Computed values

| formula | space group | case | experiment | theory | remark | result |
|---|---|---|---|---|---|---|
| Si1 Ta1 Ti1 | #69 | - | - | PBEsol | - | bulk modulus 188 GPa |
| zinc-blende GaSb | - | -2% biaxial strain in the (001) plane | unstrained GaSb (zinc blende, F-43m): highest zone-centre phonon 225.6 cm⁻¹ (Raman scattering) | optB86b-vdW | without LO-TO splitting | ω_max(Γ) 221 1/cm |
| Cl4 In2 Rb1 Tl1 | #10 | - | - | vdW-DF2 | - | formation enthalpy -1.64 eV per atom |
| Hf1 O1 Ti1 | #156 | - | - | HSE06 | - | N(E) within ~0.2 eV of EF 0.225 states/eV per atom; Fermi velocity averaged over the Fermi surface 6.291 10⁵ m/s |
| Cs5 F2 H3 | #12 | - | - | r2SCAN | - | effective mass of electrons 0.63 m_e |
| Nb1 O4 Sc1 | #12 | - | - | SCAN | doubtful: it includes the strain energy of another functional's geometry | formation enthalpy -3.30 eV per atom |
| Ag1 B1 C4 N4 | #215 | -3% uniaxial strain along [001] | - | PBEsol | - | min. optical phonon freq. at Γ (imag. as negative) 52.24 1/cm; ⟨ε∞⟩ 2.639; direction-averaged n(0) 1.624; birefringence Δn (ne − no) -0.022 |
| MgC2 | P42/mnm | +1% biaxial strain in the (001) plane, other dimensions held | - | PET-OMat-S (machine-learned potential) | - | elastic strain energy 1.937 meV atom⁻¹; average in-plane normal stress (+ tensile, − compressive) 2.334 GPa |
| Al2 B1 N1 P2 | #8 | on the lattice of Ga2BNP2 | - | r2SCAN | without LO-TO splitting | ω_max(Γ) 824 1/cm |
| B2 Cd1 Ge1 O6 | #148 | - | - | GAM | doubtful: it includes the strain energy of another functional's geometry | formation enthalpy -1.70 eV per atom |
| Mg1 O6 Sr5 | #12 | - | - | r2SCAN | - | shortest bond length from Sr to its first coordination sphere 2.489 Å; longest Sr–neighbour distance in the first coordination sphere 2.690 Å |
| As1 I1 Ra2 | #166 | -1% uniaxial strain along [11-20] | - | PBEsol | - | elastic strain energy 0.420 meV atom⁻¹; uniaxial tensile stress (negative in compression) -0.306 GPa |